Calculated properties

[WC] Ag3Sb (Pmmn) (remark: doubtful: it includes the strain energy of another functional's geometry): E_f = 0.0 eV atom⁻¹ [measured: formation enthalpy = 0.841 kJ/mol (extrapolated from 350–500 K, at 298 K, by a solid-state galvanic cell)]
[MS2] Sc3Au2Sn3 (P-62m) (remark: doubtful: it includes the strain energy of another functional's geometry): E_f = -0.7 eV atom⁻¹
[r2SCAN meta-GGA] Sc2GeN (P63/mmc): E_f = -1.5 eV atom⁻¹
[r2SCAN meta-GGA] ZnInGaTe2Se2 (C2): E_f = -0.6 eV atom⁻¹
[DFT-LDA] Ca3Ga2As4 (C2/c) (remark: doubtful: it includes the strain energy of another functional's geometry): E_f = -0.9 eV atom⁻¹
[PET-OMat-S (machine-learned potential)] LuSc2InN4 (Pmmm): E_f = -1.4 eV atom⁻¹
[vdW-DF-cx] Ti2Ru (I4/mmm): E_f = -0.5 eV atom⁻¹
[DFT-LDA] ScNi2Si2 (I4/mmm) (remark: doubtful: it includes the strain energy of another functional's geometry): E_f = -0.9 eV atom⁻¹
[revTPSS] TiMoN (P31m) (remark: doubtful: it includes the strain energy of another functional's geometry): E_f = -1.0 eV atom⁻¹
[HSE06 hybrid DFT] Au2GaSb (R-3m): E_f = 0.0 eV atom⁻¹
[DFT (PBEsol)] SrThF6 (R-3): E_f = -4.0 eV atom⁻¹
[optPBE-vdW] Ca2MgNP (P4/mmm): E_f = -1.1 eV atom⁻¹
[DFT (PBEsol)] La6N4SO (C2/m): E_f = -1.8 eV atom⁻¹
[r2SCAN meta-GGA] VPd (P4/mmm): E_f = -0.2 eV atom⁻¹
[TPSS] LuSbI6 (C2) (remark: doubtful: it includes the strain energy of another functional's geometry): E_f = -1.0 eV atom⁻¹
[RPA@PBEsol] NbCr3C4 (Pm-3m) (remark: doubtful: it includes the strain energy of another functional's geometry): E_f = 0.0 eV atom⁻¹